DFT results

Calculations on Co2VSn (space group Fm-3m) with r²SCAN yield an atomic volume of 13.3 Å3/atom. In experiments on it, the volume is 13.46 Å³/atom (diffraction).
Calculations on the lithium gallium titanium sulfide LiGaTiS4 (space group I-4) with r²SCAN yield an atomic volume of 22.7 Å3/atom.
With r2SCAN+U, we obtain for 1T-MnO2 (space group P-3m1) an atomic volume of 11.1 Å3/atom. Experimentally, MnO2 (P42/mnm) has a volume of 9.21 Å³/atom (diffraction).
Calculations on Rh6AgGe3Sb (space group P-6m2) with GGA-PBE yield an atomic volume of 16.1 Å3/atom.